{"compound": "D024 ZrPt3", "space_group": "P63/mmc", "system": "Ta substituting for Zr (site 2 of 2), 1 in 8", "method": "HSE06 hybrid DFT", "energy of substitution [eV]": 1.89}
{"compound": "MnP-type nickel monosilicide", "method": "DFT (PBEsol)", "calculated band gap [eV]": 0.00, "experiment": "band gap = 0 eV (a metal, no gap)"}
{"compound": "zinc monosulfide", "space_group": "Cm", "system": "cobalt replacing zinc (site 2 of 5), 1 out of 15", "method": "DFT-LDA", "calculated largest gap near EF [eV]": 0.642, "calculated E_gap (HOMO-LUMO) [eV]": 0.642, "experiment": "undoped ZnS (sphalerite, F-43m): band gap = 3.7 eV (0 K)"}
{"compound": "dicobalt triselenide", "space_group": "R-3c", "method": "DFT-LDA", "volume [Å³ per atom]": 15.5}
{"compound": "SrTaF7", "space_group": "P21/m", "system": "(010) surface, 10.8 Å film", "method": "HSE12s", "calculated band gap [eV]": 7.98}
{"compound": "UBi2O6", "space_group": "P-3m1", "system": "(11-20) surface, 5.8 Å film", "method": "r2SCAN meta-GGA", "calculated Eg^dir [eV]": 1.862}
{"compound": "VSn2Se6", "space_group": "R-3", "system": "free-standing 2D crystal, 2 ML", "method": "r²SCAN+D3(BJ)", "mean nearest-neighbour distance [Å]": 2.533, "height difference Δz between the highest and lowest atoms [Å]": 8.954, "mean layer spacing [Å]": 5.951}
{"compound": "ordered PtSSe0.25Te0.75", "space_group": "Cm", "system": "bromine replacing sulfur (site 1 of 3), 1 out of 12", "method": "HSE06 hybrid DFT", "remark": "doubtful: it includes the strain energy of another functional's geometry", "energy of substitution [eV]": 0.87}